First-principles data

Crystal	Symmetry	System	Functional	Remark	Result	observed
Rb2CaBr2I2	#139	-	DFT (PBEsol)	-	Voigt–Reuss–Hill shear modulus 6.62 GPa; E_Hill 17.32 GPa; C11 36.72 GPa; C12 6.21 GPa; C13 6.16 GPa; C33 26.41 GPa	-
LiTiRhGe	#216	-	DFT (PBEsol)	without LO-TO splitting	top zone-centre optical mode 440 cm-1	-
rhombohedral Al4C3	#166	+5.4% [0001]/[11-20] shear strain	DFT (PBEsol)	-	energy difference ΔE with respect to the unstrained lattice 10.95 meV per atom; shear stress σs 5.645 GPa	-
Pd2Si	#129	-	r2SCAN meta-GGA	-	cell parameter a 3.756 Å; c-axis length 6.208 Å; calculated density 9.138 g/cm^3; mean distance to the closest neighbouring atom 2.355 Å; mean nearest-neighbour (NN) distance of silicon for a coordination number of 9 2.572 Å	Pd2Si (P-62m): density 9.6 g/cm³
IrRh2Pt	#119	-	WC	-	average DOS within approximately ±0.2 eV of the Fermi level 1.317 states/eV per atom; mean magnitude of the group velocity on the Fermi surface 4.158 10⁵ m/s	-
BaCaIr2Ge6	Amm2	-	MACE-MPA-0 (machine-learned potential)	-	bulk modulus B0 85 GPa	-
Ti4Mn	#87	-	r2SCAN meta-GGA	-	average DOS within approximately ±0.2 eV of the Fermi level 1.114 states/eV per atom	-
Hf2IClBr4	Pm	-	rVV10	-	formation energy from the elements -1.5 eV atom⁻¹	-
TiSn2Se6	C2/m	-3.6% uniaxial strain along [010]	r²SCAN+D3(BJ)	-	atomic volume 25 Å^3/atom	-
MgGeN2	P3m1	-	AM05	-	bulk modulus B0 137 GPa	-
Cu2ZnBr4	I-42m	-	DFT (PBEsol)	-	C13 20.36 GPa; C33 33.98 GPa; C44 16.76 GPa; Voigt-Reuss-Hill Poisson ratio ν_VRH 0.297; longitudinal wave speed cL in a polycrystal 2.798 km s⁻¹; vt (polycrystal) 1.502 km s⁻¹	-
Ga2Te5	#87	+2.4% [001] uniaxial strain, lateral dimensions fixed	HSE06 hybrid DFT	-	calculated lowest direct band-gap energy E_dir 1.709 eV	Ga2Te5 (I4/m): smallest direct gap 1.36 eV (film, optical absorption corrected for scattering)
η-AuSn4	#68	-	r²SCAN+D3(BJ)+SOC	-	average DOS within approximately ±0.2 eV of the Fermi level 0.402 states/eV per atom	-
ScPdCuGe2	#119	under biaxial strain of -1.2% in the (001) plane	DFT (PBEsol)	-	average DOS within approximately ±0.2 eV of the Fermi level 0.367 states/eV per atom; energy difference ΔE with respect to the unstrained lattice 2.195 meV per atom; ⟨σ∥⟩ (tension positive) -1.879 GPa	-
RbK2H2F	#139	under biaxial strain of -0.75% in the (001) plane	MS1	-	energy difference ΔE with respect to the unstrained lattice 0.517 meV per atom; ⟨σ∥⟩ (tension positive) -0.330 GPa	-
HgZn3S3Te	R3m	+1.6% uniaxial strain along [1-100]	Stillinger-Weber (force field)	-	lowest optical-branch frequency at the BZ center (negative for an imaginary mode) 41.33 cm-1	-
H2As2ZrO6	#147	-	DFT-LDA	-	average high-frequency dielectric constant 3.807; orientationally averaged refractive index in the long-wavelength limit 1.951; optical anisotropy Δn (ne − no) -0.105	-
ordered Cd0.6Hg0.4S0.8Te0.2	#160	-	HSE06 hybrid DFT	-	formation energy from the elements -0.5 eV atom⁻¹	-
Sc2TiGeC	#123	-	r2SCAN meta-GGA	-	formation energy from the elements -0.8 eV atom⁻¹	-
Sr2PtH4	#139	(001) in-plane biaxial strain of +2%, no out-of-plane cell relaxation	r2SCAN meta-GGA	without LO-TO splitting	top zone-centre optical mode 2059 cm-1	-
LiHg2TlTe2Se2	C2	-	r2SCAN meta-GGA	-	hole effective mass (harmonic mean over directions) 0.112 m₀	-
Ti2V2Ru	#166	-	HSE06 hybrid DFT	-	atomic volume 14 Å^3/atom	-
Ti2N	#166	lattice parameters set to Hf2N values	HSE06 hybrid DFT	-	average DOS within approximately ±0.2 eV of the Fermi level 0.611 states/eV per atom; mean magnitude of the group velocity on the Fermi surface 4.030 10⁵ m/s	-
RbIn4I5	#87	-	DFT-LDA	-	electron band mass 0.34 m₀	-